EAM (force field) run on B2 CoAl in Pm-3m finished: volume = 13.1 Å³ per atom
PBE run on Y3TlZnP4 in P-43m, -1.6% biaxial strain in the (001) plane finished: volume = 29.9 Å³ per atom
PBE+D3(BJ) run on AlPS2Te2 in C2 finished: volume = 28.5 Å³ per atom
PBEsol run on Na2ScBiSb in P4/nmm finished: volume = 30.3 Å³ per atom
PBE run on In4P3N in P-43m finished: volume = 23.5 Å³ per atom
SevenNet-0 (machine-learned potential) run on PbCaNb2O6 in P4/mmm finished: volume = 13.5 Å³ per atom
PET-OMat-S (machine-learned potential) run on Ga4N2PAs in Pm, under biaxial strain of +0.8% in the (010) plane finished: volume = 16.9 Å³ per atom
PBE+U run on Li3Mn3AgO6 in P1 finished: volume = 11.7 Å³ per atom
PBE run on LuBi2O4Br in P4/mmm finished: volume = 17.5 Å³ per atom [experiment: volume 16.82 Å³/atom (diffraction)]
PBEsol run on BaZrSn2O7 in Imma finished: volume = 13.4 Å³ per atom
MACE-MPA-0 (machine-learned potential) run on Zr3HfO8 in Pmm2 finished: volume = 11.7 Å³ per atom
PET-OMat-S (machine-learned potential) run on LaAlO3 (lanthanum aluminium oxide) in Imma finished: volume = 11.1 Å³ per atom [experiment: LaAlO3 (Pm-3m): volume 11.11 Å³/atom (diffraction)]